Formula  Symmetry  System  Theory  Remark  Result  experiment
NbS  P-6m2  -  PBEsol  -  resistivity from phonons at 300 K (in the basal plane) 20.17 μΩ cm; resistivity from phonons at 300 K (along c) 11.29 μΩ cm; electron-phonon coupling constant λ 0.554; electrons' mean free path at 300 K 5.165 nm  -
W₄Nb₃  R3̄m  in the unit cell of Ta₄Nb₃  PBEsol  -  resistivity from phonons at 300 K (in the basal plane) 6.057 μΩ cm; resistivity from phonons at 300 K (along c) 6.468 μΩ cm; electron-phonon coupling constant λ 0.230; electrons' mean free path at 300 K 16.60 nm  -
TiZrV₂N₄  P3m1  in the unit cell of TiNbV₂N₄  r2SCAN  -  resistivity from phonons at 300 K (in the basal plane) 79.19 μΩ cm; resistivity from phonons at 300 K (along c) 43.19 μΩ cm; electron-phonon coupling constant λ 1.033; electrons' mean free path at 300 K 2.280 nm  -
MgTa2Sn  P4/mmm  on the lattice of MgZr2Sn  PBEsol  -  resistivity from phonons at 300 K (in the basal plane) 37.75 μΩ cm; resistivity from phonons at 300 K (along c) 17.57 μΩ cm; electron-phonon coupling constant λ 0.434; electrons' mean free path at 300 K 7.578 nm  -
Cu₃Zn  I4/mmm  -  r2SCAN  -  resistivity from phonons at 300 K (in the basal plane) 2.781 μΩ cm; resistivity from phonons at 300 K (along c) 2.698 μΩ cm; electron-phonon coupling constant λ 0.201; electrons' mean free path at 300 K 25.57 nm  -
LaCuO3  R-3c  -1.2% uniaxial strain along [0001]  PBEsol  -  resistivity from phonons at 300 K (in the basal plane) 26.36 μΩ cm; resistivity from phonons at 300 K (along c) 24.59 μΩ cm; electron-phonon coupling constant λ 0.349; electrons' mean free path at 300 K 7.277 nm  -
MgTiGa₂  P4/mmm  in the unit cell of MgZrGa₂  r2SCAN  -  resistivity from phonons at 300 K (in the basal plane) 16.84 μΩ cm; resistivity from phonons at 300 K (along c) 13.87 μΩ cm; electron-phonon coupling constant λ 0.240; electrons' mean free path at 300 K 10.42 nm  -
MoN  P6₃/mmc  at a pressure of 6 GPa  PBEsol  -  resistivity from phonons at 300 K (in the basal plane) 10.15 μΩ cm; resistivity from phonons at 300 K (along c) 39.14 μΩ cm; electron-phonon coupling constant λ 0.602; electrons' mean free path at 300 K 5.912 nm  -
Rh₂LiSi₂  P4/mbm  -  r2SCAN  doubtful  resistivity from phonons at 300 K (in the basal plane) 24.02 μΩ cm; resistivity from phonons at 300 K (along c) 24.80 μΩ cm; electron-phonon coupling constant λ 0.361  -
bcc K  -  under biaxial strain of +2% in the (001) plane, other dimensions fixed  PBEsol  -  resistivity from phonons at 300 K (in the basal plane) 7.474 μΩ cm; resistivity from phonons at 300 K (along c) 7.574 μΩ cm; electron-phonon coupling constant λ 0.156; electrons' mean free path at 300 K 30.07 nm  unstrained K (Im-3m): resistivity = 7.2 μΩ cm (295 K, residual resistivity subtracted), resistivity = 6.15 μΩ cm (273 K), electron–phonon coupling constant = 0.11 (point-contact (transport-like) lambda, free-electron model, point-contact spectroscopy)
Sc₄TiO₄  I4/m  -  r2SCAN  -  resistivity from phonons at 300 K (in the basal plane) 76.53 μΩ cm; resistivity from phonons at 300 K (along c) 190.3 μΩ cm; electron-phonon coupling constant λ 0.970; electrons' mean free path at 300 K 1.747 nm  -
hcp Rh  P6₃/mmc  at a pressure of 4 GPa  PBEsol  -  resistivity from phonons at 300 K (in the basal plane) 8.743 μΩ cm; resistivity from phonons at 300 K (along c) 5.712 μΩ cm; electron-phonon coupling constant λ 0.454; electrons' mean free path at 300 K 5.723 nm  Rh (Fm-3m) at ambient pressure: resistivity = 4.5 μΩ cm (273 to 373 K), electron–phonon coupling constant = 0.27 (empirical, from tunnelling, Tc and specific heat); Rh (fcc, Fm-3m) at ambient pressure: resistivity = 4.7 μΩ cm (293 K)
LuAgSn  P6₃mc  -  PBEsol  -  resistivity from phonons at 300 K (in the basal plane) 17.67 μΩ cm; resistivity from phonons at 300 K (along c) 50.99 μΩ cm; electron-phonon coupling constant λ 0.108; electrons' mean free path at 300 K 23.01 nm  -
MgScHf  P4/nmm  -  r2SCAN  -  resistivity from phonons at 300 K (in the basal plane) 30.28 μΩ cm; resistivity from phonons at 300 K (along c) 100.1 μΩ cm; electron-phonon coupling constant λ 0.457; electrons' mean free path at 300 K 7.872 nm  -
MgYPt₂Si₂  P3̄m1  -  r2SCAN  -  resistivity from phonons at 300 K (in the basal plane) 15.68 μΩ cm; resistivity from phonons at 300 K (along c) 62.71 μΩ cm; electron-phonon coupling constant λ 0.595; electrons' mean free path at 300 K 6.867 nm  -
LaPdGaSi  R3m  -  r2SCAN  -  resistivity from phonons at 300 K (in the basal plane) 21.85 μΩ cm; resistivity from phonons at 300 K (along c) 42.03 μΩ cm; electron-phonon coupling constant λ 0.400; electrons' mean free path at 300 K 6.804 nm  -
Y2Ti2GeSi  P4mm  -  r2SCAN  -  resistivity from phonons at 300 K (in the basal plane) 55.97 μΩ cm; resistivity from phonons at 300 K (along c) 114.0 μΩ cm; electron-phonon coupling constant λ 0.321; electrons' mean free path at 300 K 3.355 nm  -
NiAs-type TiAs  -  at a pressure of 4 GPa  PBEsol  -  resistivity from phonons at 300 K (in the basal plane) 47.65 μΩ cm; resistivity from phonons at 300 K (along c) 24.51 μΩ cm; electron-phonon coupling constant λ 0.347; electrons' mean free path at 300 K 3.677 nm  -
TiV₂  I4/mmm  -  PBEsol  doubtful  resistivity from phonons at 300 K (in the basal plane) 44.18 μΩ cm; resistivity from phonons at 300 K (along c) 72.92 μΩ cm; electron-phonon coupling constant λ 1.321; electrons' mean free path at 300 K 1.401 nm  -
CdCo₃Al₂  P4/mmm  -  r2SCAN  -  resistivity from phonons at 300 K (in the basal plane) 6.637 μΩ cm; resistivity from phonons at 300 K (along c) 11.40 μΩ cm; electron-phonon coupling constant λ 0.095; electrons' mean free path at 300 K 22.05 nm  -
ZnIr₂Sn₂  P3̄m1  -  r2SCAN  -  resistivity from phonons at 300 K (in the basal plane) 13.15 μΩ cm; resistivity from phonons at 300 K (along c) 28.74 μΩ cm; electron-phonon coupling constant λ 0.430; electrons' mean free path at 300 K 8.587 nm  -
CaCuGe  P6̄m2  in the unit cell of SrCuGe  r2SCAN  -  resistivity from phonons at 300 K (in the basal plane) 15.75 μΩ cm; resistivity from phonons at 300 K (along c) 71.52 μΩ cm; electron-phonon coupling constant λ 0.465; electrons' mean free path at 300 K 6.767 nm  -
TiV₅W₂  I4/mmm  -  r2SCAN  -  resistivity from phonons at 300 K (in the basal plane) 22.26 μΩ cm; resistivity from phonons at 300 K (along c) 21.58 μΩ cm; electron-phonon coupling constant λ 0.967; electrons' mean free path at 300 K 2.572 nm  -
ZrCuGa  P6̄m2  -  PBEsol  -  resistivity from phonons at 300 K (in the basal plane) 25.49 μΩ cm; resistivity from phonons at 300 K (along c) 57.62 μΩ cm; electron-phonon coupling constant λ 0.206; electrons' mean free path at 300 K 11.71 nm  -
BaSn₂  P6₃/mmc  -  r2SCAN  doubtful  resistivity from phonons at 300 K (in the basal plane) 82.73 μΩ cm; resistivity from phonons at 300 K (along c) 103.2 μΩ cm; electron-phonon coupling constant λ 0.243; electrons' mean free path at 300 K 10.47 nm  -
LaPd₂Ga  R3̄m  -  r2SCAN  -  resistivity from phonons at 300 K (in the basal plane) 15.92 μΩ cm; resistivity from phonons at 300 K (along c) 45.15 μΩ cm; electron-phonon coupling constant λ 0.536; electrons' mean free path at 300 K 6.088 nm  -
BaLa₂Se₃  P3̄m1  -  r2SCAN  -  resistivity from phonons at 300 K (in the basal plane) 37.84 μΩ cm; resistivity from phonons at 300 K (along c) 55.01 μΩ cm; electron-phonon coupling constant λ 0.317; electrons' mean free path at 300 K 7.173 nm  -
Y₃ZnCu₂  P4/mmm  -  r2SCAN  -  resistivity from phonons at 300 K (in the basal plane) 32.48 μΩ cm; resistivity from phonons at 300 K (along c) 37.99 μΩ cm; electron-phonon coupling constant λ 0.480; electrons' mean free path at 300 K 4.141 nm  -
NbO  Pm3̄m  uniaxial [111] strain of -0.5%  r2SCAN  -  resistivity from phonons at 300 K (in the basal plane) 18.36 μΩ cm; resistivity from phonons at 300 K (along c) 18.13 μΩ cm; electron-phonon coupling constant λ 0.519; electrons' mean free path at 300 K 8.234 nm  unstrained NbO (Pm-3m): resistivity = 21 μΩ cm (295 K)
Ti3Mo3IrCu  R3  -  r2SCAN  -  resistivity from phonons at 300 K (in the basal plane) 102.3 μΩ cm; resistivity from phonons at 300 K (along c) 77.00 μΩ cm; electron-phonon coupling constant λ 0.627; electrons' mean free path at 300 K 2.082 nm  -
SrLa₂Se₃  P3̄m1  -  r2SCAN  -  resistivity from phonons at 300 K (in the basal plane) 40.80 μΩ cm; resistivity from phonons at 300 K (along c) 180.8 μΩ cm; electron-phonon coupling constant λ 0.324; electrons' mean free path at 300 K 5.848 nm  -
Zr₄CN₂  I4̄m2  -  PBEsol  -  resistivity from phonons at 300 K (in the basal plane) 40.22 μΩ cm; resistivity from phonons at 300 K (along c) 39.92 μΩ cm; electron-phonon coupling constant λ 0.696; electrons' mean free path at 300 K 3.079 nm  -